Calculated properties

Cu10SnGe (space group C2/m), at a pressure of 6 GPa by PET-OMat-S (machine-learned potential) → lowest optical phonon at the zone centre (negative if imaginary) 85.30 cm⁻¹
InGa3P2Sb2 (space group R3m), +1.5% shear strain between [11-20] and [1-100] by PET-OMAD-S (machine-learned potential) → lowest optical phonon at the zone centre (negative if imaginary) 29.31 cm⁻¹
Ni2AgZn (space group P4/mmm) by HSE06 (remark: without LO-TO splitting) → highest zone-center phonon frequency 237 cm⁻¹
Mg2AgPtSb2 (space group P-4m2) by MN12-SX → density of states within about 0.4 eV of the Fermi level 0.276 states/eV per atom
InGa2P2Sb (space group Imm2), ε_[010] = -0.75%, uniaxial by HSE06 (remark: without LO-TO splitting) → highest zone-center phonon frequency 342 cm⁻¹
Sr2AuO2I (space group R-3m) by r2SCAN+D3(BJ) (remark: doubtful) → hole mass (harmonic mean over directions) 6.439 m_e
CdInPSe (space group R3m) by AM05 → computed band gap 0.42 eV
Ba2SbNbO6 (space group C2/m) by r2SCAN+D3(BJ)-ATM → lowest optical phonon at the zone centre (negative if imaginary) -195.8 cm⁻¹, mean electronic relative permittivity 6.193, long-wavelength refractive index (mean over directions) 2.489
Zr3C2N (space group I4/mmm) by r2SCAN → volume 12.8 Å³ per atom
CaAuO2 (space group C2/m) by MACE-MPA-0 (machine-learned potential) → shear modulus (Hill average) 30.74 GPa, Young's modulus (Hill average) 81.29 GPa, Poisson's ratio (Hill average) 0.322, longitudinal speed of sound in a polycrystal 3.906 km/s, transverse speed of sound in a polycrystal 2.001 km/s, elastic Debye temperature 273.4 K
Na3ReO4 (space group I-42m) by r2SCAN → static dielectric constant 8.0
RbAgSc2S4 (space group P-6m2) by PET-OMAD-S (machine-learned potential) → formation energy -1.49 eV per atom
B2BrI5 (space group Pm) by optB88-vdW → computed smallest direct gap 2.555 eV
CdHg4Te5 (space group I-4m2) by PBEsol → shear modulus (Hill average) 13.98 GPa, Young's modulus (Hill average) 37.73 GPa, elastic constant C11 65.43 GPa, elastic constant C12 24.47 GPa, elastic constant C13 36.25 GPa, elastic constant C33 51.16 GPa [measured: Hg0.8Cd0.2Te (alloy, F-43m): Young's modulus 48.1 GPa (single crystal, (111) face, Bridgman-grown)]
Li2GeO3 (space group Cc) by LDA → computed band gap 3.51 eV [measured: Li2GeO3 (phase not stated): optical gap 6.0 eV (approximate value, photoluminescence)]
chalcopyrite ZnGeAs2 by r2SCAN → volume 22.5 Å³ per atom [measured: volume 22.40 Å³/atom (diffraction)]
CaPtN (space group P4_2/mmc) by optB88-vdW → lowest optical phonon at the zone centre (negative if imaginary) 59.90 cm⁻¹
CaHgBr2 (space group R-3m) by PBEsol → hole mass (harmonic mean over directions) 1.715 m_e, shear modulus (Hill average) 4.51 GPa, Young's modulus (Hill average) 11.44 GPa, elastic constant C11 23.82 GPa, elastic constant C12 5.84 GPa
RbGaC2O6 (space group R-3) by SevenNet-0 (machine-learned potential) (remark: without LO-TO splitting) → highest zone-center phonon frequency 1347 cm⁻¹
BaWO3 (space group Pm-3m) by r2SCAN-L → computed band gap 0.00 eV
ZrTaZn (space group Imma) by PBEsol → density of states within about 0.2 eV of the Fermi level 1.003 states/eV per atom, shear modulus (Hill average) 61.64 GPa, Young's modulus (Hill average) 160.7 GPa, Drude plasma energy (mean over directions) 3.147 eV, resistivity times mean free path, ρλ (mean over directions) 15.36 10⁻¹⁶ Ω m², Poisson's ratio (Hill average) 0.304
HfVCS (space group P-6m2) by PBEsol → resistivity at 300 K 48.6 μΩ cm
Zn4Sn3GeN8 (space group P1) by HSE12s (remark: without LO-TO splitting) → highest zone-center phonon frequency 752 cm⁻¹
MnFe2 (space group Cmcm) by PBEsol → formation energy -0.07 eV per atom